DFT results

Y2Pt2GeI (space group R-3m) (spin-restricted) was studied in HSE06+D3, where its V/N equals 23.5 A^3/atom.

BaMnS2 (space group P4/nmm) was studied in r2SCAN+rVV10, where its enthalpy of formation equals -1.79 eV atom⁻¹.

Within r²SCAN, Sr2NdZn6 (space group Imma) (remark: 4f moments left out) is found to have a total magnetic moment per atom of 0.00 μB per atom.

Eu3SeF4 (space group R-3m) was studied in PBE, where its mass density equals 6.40 g/cc, its energy above the convex hull of competing phases equals 21 meV atom⁻¹, its E_coh equals 4.94 eV atom⁻¹ and its total DOS at the Fermi energy equals 0.10 per eV per atom.

NaBaFe2O6 (space group P4/mmm) (compare: mixture) was studied in RPBE, where its DFT-RPBE band gap energy Eg equals 0.00 eV.

Within PBE, Sc2TiCo2 (space group I4/mmm) is found to have an enthalpy of formation of -0.30 eV atom⁻¹.

TlPdF3 (space group Fd-3m) was studied in a test of r2SCAN's magnetic order (no splitting calculated), where its average altermagnetic spin splitting (HSE06) equals 0.000 eV.

NiSi3P4 (space group Fmm2) was studied in PBE, where its mass density equals 3.13 g/cc, its energy above the convex hull of competing phases equals 39 meV atom⁻¹, its E_coh equals 4.27 eV atom⁻¹ and its total DOS at the Fermi energy equals 0.10 per eV per atom.

Within r2SCAN+U, Li3MnO4 (space group Pmn21) is found to have a mass density of 2.81 g/cc and an energy above the convex hull of competing phases of 60 meV atom⁻¹.

Within r2SCAN+U, Cr2O3 (chromia) (space group C2/m) is found to have a V/N of 9.9 A^3/atom. When Cr2O3 (R-3c) is measured, the volume is 9.64 Å³/atom (diffraction).

Na2H2S3O10F2 (space group P21212) was studied in DD-r2SCANH, where its computed bandgap energy equals 11.28 eV.

Within r²SCAN, CsRbP3 (space group Fmmm) is found to have a total magnetic moment per atom of 0.00 μB per atom.